## CdSiCTe (space group R3m)
r2SCAN results
a-axis length: 3.930 Å
unit-cell parameter c: 20.19 Å

## hafnium indium carbide MAX phase, Sn_In center, 12.5% Sn-doped, at a (0001) biaxial strain of +1.5% (ordered structure's axes)
PBE results
a-axis length: 3.374 Å
unit-cell parameter c: 14.73 Å
average nearest-neighbor distance at the 12-coordinate dopant site: 3.259 Å
relative change in volume per atom: -0.263 %

## ordered Sn₀.₂₅Si₀.₂₅Ge₀.₅ (space group P4̄m2)
PBEsol results
a-axis length: 4.113 Å
unit-cell parameter c: 5.841 Å

## MoWSeTe₃ (space group P3m1)
rev-vdW-DF2 results
a-axis length: 3.477 Å
unit-cell parameter c: 13.82 Å

## Cu₄ScY₃ (space group Im3̄m), Ca_Sc center, site fraction 1/4
PBE results
a-axis length: 6.894 Å
average nearest-neighbor distance at the 8-coordinate dopant site: 3.157 Å
relative change in volume per atom: 1.454 %

## SnHfSi₂O₈ (space group I4̄m2), B_Si center (site 1 of 2), with 12.5% boron
PBE results
a-axis length: 6.622 Å
unit-cell parameter c: 5.995 Å
average nearest-neighbor distance at the 4-coordinate dopant site: 1.497 Å
relative change in volume per atom: -0.939 %

## Ga₅InN₆ (space group P3m1), C_N center (site 1 of 6), site fraction 1/18
PBE results
a-axis length: 3.276 Å
unit-cell parameter c: 16.17 Å
average nearest-neighbor distance at the 4-coordinate dopant site: 1.989 Å
relative change in volume per atom: 0.620 %

## ordered SnS₁.₅Se₀.₅ (space group Imm2)
PBE results
a-axis length: 7.504 Å
unit-cell parameter b: 7.618 Å
unit-cell parameter c: 10.65 Å

## CuSe2 (space group Pnnm)
PBEsol results
a-axis length: 4.971 Å
unit-cell parameter b: 6.109 Å
unit-cell parameter c: 3.727 Å
measured: a = 5.023, b = 6.196, c = 3.747 Å (diffraction, on the paper's own axes)

## ThCr2Si2-type BaRh2As2 (space group I4/mmm), P substituting for As, 1 in 10
r2SCAN results
a-axis length: 4.043 Å
unit-cell parameter c: 13.00 Å
average nearest-neighbor distance at the 4-coordinate dopant site: 2.318 Å
relative change in volume per atom: -0.762 %

## NbZr₂N₃ (space group P3̄m1), B_N center (next to 6 Zr), site fraction 1/12
PBEsol results
a-axis length: 3.200 Å
unit-cell parameter c: 7.792 Å
average nearest-neighbor distance at the 6-coordinate dopant site: 2.297 Å
relative change in volume per atom: 1.606 %

## AlGaIn₂Sb₄ (space group P3m1)
PBE results
a-axis length: 4.536 Å
unit-cell parameter c: 14.94 Å